- delafossite AgNiO₂ (R3̄m): r²SCAN+U site magnetic moment (max.) 1.26 μB, magnetisation μ_0M 0.25 T, absolute DOS spin polarization at E_F 100 %, E(lowest non-FM order) − E(FM) 22 meV per magnetic atom; vs experiment: AgNiO2 (2H delafossite, charge-ordered tripled cell, P6322): ordered moment = 1.552 μB (for Ni, 4 K, neutron powder diffraction)
- Na4Ni3F12 (R-3): r²SCAN+U (remark: the magnetic order is undecided) site magnetic moment (max.) 1.75 μB, magnetisation μ_0M 0.21 T, E(lowest non-FM order) − E(FM) 0.0 meV per magnetic atom
- TlFeS₂ (I4̄m2): r²SCAN site magnetic moment (max.) 3.38 μB, magnetisation μ_0M 0.00 T, E(lowest non-FM order) − E(FM) -486.9 meV per magnetic atom; vs experiment: TlFeS2 (C2/m): ordered moment = 1.85 μB (for Fe, moment perpendicular to chain)
- KTi₃Cl₆ (C2/m): r²SCAN+rVV10 (remark: the magnetic order is undecided) site magnetic moment (max.) 1.55 μB, magnetisation μ_0M 0.00 T, E(lowest non-FM order) − E(FM) -109.4 meV per magnetic atom